Calculations on SnPt3Te8 (space group P2/m) (-3% biaxial strain in the (010) plane) with DFT (r2SCAN) yield a cell volume per atom of 26.7 A^3/atom.
With SevenNet-l3i5 (machine-learned potential), we obtain for BiCrS₂ (space group #166) a cell volume per atom of 21.8 A^3/atom.
With DFT (LDA), we obtain for Co₂PdPt (space group #123) (uniaxial strain ε = -1% along [001]) a cell volume per atom of 12.4 A^3/atom.
Measurements on LiO8Ta3 (C2/c) find a volume of 11.41 Å³/atom (diffraction). With MACE-MPA-0 (machine-learned potential), we obtain for LiO₈Ta₃ (space group #14) a cell volume per atom of 11.9 A^3/atom.
With DFT (PBEsol), we obtain for Cs₃Na₃P₂ (space group #156) a cell volume per atom of 36.9 A^3/atom.
Calculations on Pb2FeNbO6 (space group Fm-3m) with MS2 (remark: not the ground state; doubtful) yield a cell volume per atom of 12.0 A^3/atom.
Calculations on GaSr₃ (space group #123) with MS-B86bl yield a cell volume per atom of 43.5 A^3/atom.
Calculations on BaSiO3 (space group P212121) (+2.4% biaxial strain in the (001) plane) with DFT (PBEsol) yield a cell volume per atom of 16.3 A^3/atom.